1. SnSi5C6 in C222: GFN1-xTB (tight binding) isotropic aggregate VP 9.512 km s⁻¹, transverse acoustic velocity vT in polycrystalline form 5.560 km s⁻¹, elastic Debye temperature θD 812.2 K
2. β-Ga2O3 in C2/m, -2.4% biaxial strain in the (100) plane: r²SCAN static k value 10.7; vs expt.: unstrained Ga2O3 (β, monoclinic, C2/m): static permittivity 10
3. Sn3Ge2C in I-4m2, +2% uniaxial strain along [001]: PBEsol V/N 24.0 Å3/atom
4. Cd2SiO4 in Pbam: PBEsol ω_max(Γ) of the simulation cell 756.4 cm-1
5. BaSr2Ga3 in P-1: PET-OMAD-S (machine-learned potential) bulk modulus B 26 GPa
6. VS2 in R3m: r2SCAN+D3(BJ)-ATM density of states within about 0.2 eV of the Fermi energy 0.213 states/eV per atom, mean carrier speed at the Fermi energy 1.381 10⁵ m/s, spin polarisation in the vicinity of the Fermi level -74.06 %, max. atomic spin moment ms 0.968 μ_B
7. BaMgOPo in P63mc: r2SCAN+rVV10 electron band mass 0.20 m_e
8. CsLi2RhCl6 in R-3: PBEsol (remark: without LO-TO splitting) maximum zone-center phonon frequency (no LO-TO splitting) 348 cm-1
9. Si4Ge3Sn in Cm: HSE06 V/N 23.5 Å3/atom
10. ScAgCr2O8 in I-4m2: PBEsol (remark: doubtful) mean electronic dielectric constant ε∞ 6.578, long-wavelength index of refraction (isotropic average) 2.565
11. Mg2InN in R-3m: LDA density of states within about 0.2 eV of the Fermi energy 0.275 states/eV per atom, mean carrier speed at the Fermi energy 5.438 10⁵ m/s
12. LaMnGa in P4/nmm: HSE06 (remark: not the ground state; doubtful) bulk modulus B 55 GPa
13. NiCuTe in F-43m, at 20 GPa: HSE06 calculated band gap 0.00 eV
14. Ti2Ru3Al in P4/mmm, +1.2% biaxial strain in the (001) plane: PBEsol energy relative to the unstrained structure 5.644 meV/atom, half-trace of the in-plane stress tensor (compression negative) 5.314 GPa
15. Sn5Ge4Si in I-4: LDA C33 94.85 GPa, C44 47.55 GPa, ω_max(Γ) of the simulation cell 333.9 cm-1, VRH Poisson's ratio 0.227, HV (empirical estimate) 5.804 GPa, isotropic aggregate VP 4.401 km s⁻¹
16. TiVRhGa in F-43m: HSE06 net spin moment 0.75 μB/atom
17. KH3N3C3O3Cl in R3m: HSE06+BSE Eb (lowest direct exciton) 3.658 eV, photon energy of the first optically allowed exciton resonance 4.583 eV, real part of the complex refractive index at 589 nm with excitonic effects 1.653
18. Ca2Ag8ZnHg in P-6m2: r²SCAN C33 134.2 GPa, C44 24.11 GPa, VRH Poisson's ratio 0.333, isotropic aggregate VP 3.708 km s⁻¹, transverse acoustic velocity vT in polycrystalline form 1.855 km s⁻¹, elastic Debye temperature θD 225.1 K
19. Y3Ir2Au in P4/mmm: PBEsol ρλ product along [001] 14.79 10⁻¹⁶ Ω m²
20. Ba4Ge3O10 in I4/mmm, -1.5% uniaxial strain along [110]: rigid-ion Morse (force field) lowest zone-centre optic mode frequency (negative when imaginary) 61.49 cm-1
21. Pd5GeP in P4/mmm: LDA density of states within about 0.2 eV of the Fermi energy 0.439 states/eV per atom
22. LaVO4 in I41/a: r²SCAN V/N 13.5 Å3/atom; vs expt.: LaVO4 (P21/c): volume 13.90 Å³/atom (293 K, diffraction)
23. CuInTe2 in I-42d, -1% uniaxial strain along [100]: PET-OMAD-S (machine-learned potential) lowest zone-centre optic mode frequency (negative when imaginary) 45.88 cm-1
24. NaLiBe2Sb2 in P-3m1: DD-RSH-CAM calculated band gap 1.36 eV